formula, symmetry, case, measured, theory, remark, result
RhNiMg2, P4/mmm, -, -, HSE06, -, volume 14 Å3/atom
ZrVB4, Immm, constrained to the TaVB4 lattice, -, r2SCAN+SOC, -, D(E) averaged from about 0.2 eV below to about 0.2 eV above E_F 0.307 states/eV per atom
Zr3NbAl2C2, P3m1, -, -, PET-OMat-S (machine-learned potential), -, elastic modulus C44 91.33 GPa; ν_VRH 0.218; polycrystalline longitudinal sound velocity 6.705 km/s; transverse elastic wave velocity in the polycrystal 4.026 km/s; Debye temperature derived from elastic moduli 518.9 K
zinc-blende MgSe, F-43m, pressure: 1.5 GPa, -, r2SCAN, -, ν_VRH 0.359; polycrystalline longitudinal sound velocity 4.865 km/s; transverse elastic wave velocity in the polycrystal 2.282 km/s; Debye temperature derived from elastic moduli 260.0 K
Ti4AlSb, P-1, -, -, HISS, -, volume 17 Å3/atom
KCsS, P63/mmc, -, -, HSE06, -, calculated energy gap 2.6 eV
ScAgTe2, R3m, -, -, r2SCAN, doubtful: it includes the strain energy of another functional's geometry, ΔE relative to P-3m1 -5.92 meV per atom
Sc3Si2, P4/mbm, -, -, PBEsol, -, ΔE_f -0.8 eV per atom
BeSnSb2, I-42d, -, -, r2SCAN, -, volume 28 Å3/atom
In2Al2AsSb3, Pmm2, -, -, LDA, doubtful, average electron effective mass 0.04 m_e
4H hexagonal Ag, -, -, volume 18.04 Å³/atom (diffraction), LDA, -, volume 16 Å3/atom
Co4AgRuAl4, P2/m, -, -, LDA, doubtful: it includes the strain energy of another functional's geometry, mixing energy relative to Co2AgAl2 and Co2RuAl2 in the R-3m structure 34.62 meV per atom